Computed values

## LaNiPt2 (P4/mmm, No. 123)
DFT-PBEsol results
volume: 17.1 Å³/atom

## CdGa2S2Se2 (P1)
LC-ωPBE results
computed smallest direct gap: 7.734 eV
shear modulus (Hill average): 25.15 GPa
Young's modulus (Hill average): 63.71 GPa
Poisson's ratio (Hill average): 0.267
longitudinal speed of sound in a polycrystal: 4.082 km/s
transverse speed of sound in a polycrystal: 2.303 km/s

## GePt6Si2 (Cmcm, No. 63)
AM05 results
density of states within about 0.4 eV of the Fermi level: 0.275 states/eV per atom

## Ca3FeNb2O9 (P-3m1, No. 164)
hybrid DFT (HSE06) results
largest spin moment on one atom: 3.638 μB

## AgAu3Cr2Pd2 (Fmmm, No. 69)
DFT-PBEsol results
density of states within about 0.2 eV of the Fermi level: 0.570 states/eV per atom
spin polarisation near the Fermi level: 80.27 %
shear modulus (Hill average): 54.82 GPa
Young's modulus (Hill average): 147.9 GPa
largest spin moment on one atom: 3.608 μB
Poisson's ratio (Hill average): 0.349

## BeCdP4PbSn (I-4, No. 82)
MACE-MPA-0 (machine-learned potential) results
shear modulus (Hill average): 28.05 GPa
Young's modulus (Hill average): 73.66 GPa
elastic constant C11: 92.08 GPa
elastic constant C12: 50.62 GPa
elastic constant C13: 52.45 GPa
elastic constant C33: 96.91 GPa

## CsCl-type CoSi, spins alternating (001) planes
WC results
remark: doubtful: it includes the strain energy of another functional's geometry
energy relative to the ferromagnetic start: 2.15 meV per Co atom

## 1T-SnSe2 (P-3m1)
rVV10 results
volume: 27.0 Å³/atom
measured: volume = 25.74 Å³/atom (diffraction)